DFT results

1. cubic AgMgBi (space group F-43m), pressurized to 3 GPa: PET-OMAD-S (machine-learned potential) V/N 23.1 Å³ per atom
2. tetragonal TlInTeS4 (space group I-4): GGA-PBEsol V/N 26.0 Å³ per atom
3. orthorhombic Mg2CdZnSe4 (space group Amm2): GGA-PBEsol V/N 25.6 Å³ per atom
4. tetragonal SnGe6Si (space group I-4), (001) plane strained biaxially by +1%: GFN1-xTB (tight binding) V/N 25.0 Å³ per atom
5. Mg2CdZnTe4 (space group P-4m2), at 1.5 GPa: rMS-RPBEl V/N 32.4 Å³ per atom
6. trigonal BTeF (space group P3m1): r2SCAN+D3(BJ) V/N 19.6 Å³ per atom
7. wurtzite ZnS, (10-10) plane strained biaxially by +2%: vdW-DF-cx V/N 20.4 Å³ per atom [measured: unstrained ZnS (P63mc): volume 19.81 Å³/atom (diffraction)]
8. CsCl-type RhIn (space group Pm-3m), -0.8% biaxial strain in the (110) plane: HSE06 V/N 16.2 Å³ per atom [measured: unstrained RhIn (Pm-3m): volume 16.32 Å³/atom (diffraction)]
9. TiCo2Pt (space group P4/mmm), -0.75% biaxial strain in the (001) plane: mBEEF (remark: doubtful) V/N 12.7 Å³ per atom
10. rhombohedral HgGa4P4Te (space group R3m), (0001) plane strained biaxially by -2.4%: LDA V/N 21.3 Å³ per atom
11. BaRuFeO6 (space group P312): r²SCAN (remark: doubtful) V/N 14.2 Å³ per atom
12. monoclinic PtZr2S3Te3 (space group Cm): LDA V/N 22.6 Å³ per atom
13. tetragonal AgCuCdSiS4 (space group I-4): HSE06 V/N 20.9 Å³ per atom
14. BeSe (space group P42/mnm): PBEsol0 V/N 17.5 Å³ per atom
15. RaSrPd2O6 (space group P3m1): PBEsol0 V/N 14.6 Å³ per atom
16. rhombohedral In2SeS (space group R3m): LDA V/N 23.2 Å³ per atom